When NaAgIn₂S₄ (space group #5) is calculated with PBEsol, the unit-cell edge length a is 8.517 Å, the b is 11.06 Å, the c-axis length is 6.023 Å, the theoretical density is 4.045 g/cm^3, the average nearest-neighbor distance is 2.504 Å and the mean separation ⟨d⟩ between sodium and its 4 closest neighbors is 2.689 Å.
When Ge₂SiN₄ (space group #6) is calculated with PBEsol, the unit-cell edge length a is 7.908 Å, the b is 3.024 Å, the c-axis length is 7.913 Å, the theoretical density is 4.646 g/cm^3, the average nearest-neighbor distance is 1.786 Å and the conventional-cell β is 120.0 deg.
When MoGe₂ (molybdenum digermanide) (space group #62) is calculated with MACE-MPA-0 (machine-learned potential), the volume is 16 Å³/atom. Measurements on MoGe2 (Pnma) find a volume of 15.65 Å³/atom (diffraction).
We ran PBEsol on Al substituting for Ge (next to 1 Ge and 3 Si) in Ge3Si (space group P63mc) (under -1.6% of biaxial strain in the (0001) plane, 16.7% Al) (remark: doubtful) and found that its cell spin magnetic moment is 0.241 μ_B and its largest local spin magnetic moment μ_spin is 0.045 μ_B.
We ran PBE+D3(BJ) on wurtzite gallium monophosphide (space group #186) and found that its calculated Eg (direct) is 1.343 eV. Experiment gives GaP (P63mc) a band gap of 2.19 eV (nanostructure, film, 10 K, photoluminescence excitation).
We ran PBEsol on the (001) surface plane of C54 titanium digermanide (space group #70) (4.4 Å thick film) and found that its average nearest-neighbor distance is 2.574 Å, its film thickness t from the outermost nuclear positions is 2.352 Å and its shortest nearest-neighbor distance is 2.574 Å.
We ran MACE-MPA-0 (machine-learned potential) on the (001) surface of W2GeSi3 (space group Imma) (8.0 Å film) and found that its surface energy is 2.0 J/m².
When ordered Sn₀.₂₅Si₀.₇₅C (space group #156) is calculated with PET-MAD-S 1.6 (machine-learned potential), the volume is 12 Å³/atom.
We ran PET-OMAD-S (machine-learned potential) on a substitutional Zn impurity at the Ga site (Zn_Ga) in Pd₅GaAs (space group #123) (site fraction 1/4) and found that its energy of substitution is 0.6 eV.
We ran PBEsol on TiSi4C5 (space group R3m) and found that its unit-cell edge length a is 3.113 Å and its c-axis length is 38.74 Å.
When a substitutional In impurity at the Si site (In_Si) in Mo₃Si (trimolybdenum silicide) (space group #225) (site fraction 1/8) is calculated with r²SCAN, the energy of substitution is 2.0 eV.
When AlIn₂GaN₄ (space group #111) is calculated with PBEsol, the polycrystalline shear wave velocity is 3.532 km/s and the Debye temperature derived from elastic moduli is 498.9 K.
We ran PET-OMAD-S (machine-learned potential) on CsTlSnCl6 (space group F-43m) and found that its volume is 29 Å³/atom.
When SnSe₂ (stannic selenide) (space group #227) is calculated with PBE, the volume is 28 Å³/atom. In the lab, SnSe2 (P-3m1) shows a volume of 25.73 Å³/atom (diffraction).
When the (001) surface plane of InAlO₃ (space group #12) (11.7 Å thick film) is calculated with PBE+D3(BJ), the ionisation energy is 6.3 eV.
We ran revPBE on a 2D sheet of WMoS₂Te₂ (remark: doubtful) and found that its electron affinity is 4.7 eV.
We ran PBE on Ca₄Si₆BC (space group #146) and found that its density of states within about 0.4 eV of the Fermi energy is 0.247 states/eV per atom and its Ca₂Si₃C–Ca₂Si₃B mixing energy (R32 endmembers as reference) is -13.16 meV atom⁻¹.
We ran PBE0@PBE on the (11-20) surface of hexagonal diamond Si (space group P63/mmc) (3.8 Å film, hydrogen-capped) and found that its electron affinity is 1.9 eV.
When a substitutional Ge impurity at the N site (Ge_N) (site 3 of 4) in Sc₅InN₆ (space group #65) (site fraction 1/12) is calculated with LDA (remark: doubtful), the cell spin magnetic moment is 0.368 μ_B and the largest local spin magnetic moment μ_spin is 0.067 μ_B.
We ran SCAN on PtCu₂ (space group #11) (remark: doubtful: it includes the strain energy of another functional's geometry) and found that its E_form is -0.2 eV per atom.
When the neutral Si vacancy (V_Si) (site 1 of 9) in Si₃C (space group #156) (36-atom simulation cell, C-rich chemical potentials) is calculated with PBE, the formation enthalpy is 3.1 eV.
When ordered GaSb₀.₂₅As₀.₇₅ (space group #215) is calculated with r²SCAN, the theoretical density is 5.360 g/cm^3, the average nearest-neighbor distance is 2.493 Å, the unit-cell edge length a is 5.787 Å and the mean separation ⟨d⟩ between gallium and its 4 closest neighbors is 2.507 Å.
When the neutral Ga vacancy (V_Ga) (site 3 of 5) in InGa₅P₂As₄ (space group #156) (36 atoms per supercell, pure elements as reference) is calculated with PBEsol (remark: doubtful), the formation enthalpy is 1.6 eV.
We ran HSE06 on pyrite-type platinum diarsenide and found that its calculated E_gap is 0.6 eV. Experiment gives PtAs2 (Pa-3) a band gap of 0.55 eV.